BiHg4S2Cl5 (P21): calculated and measured properties

### Band gap
| source | value | notes |
|---|---|---|
| HSE06+D3 | 3.31 eV | calculated |
| DD-RSH-CAM | 3.80 eV | calculated |
| r²SCAN+rVV10 | 2.76 eV | calculated |
| hybrid DFT (HSE06) | 3.26 eV | calculated |
| experiment | 2.52 eV | powder, diffuse reflectance |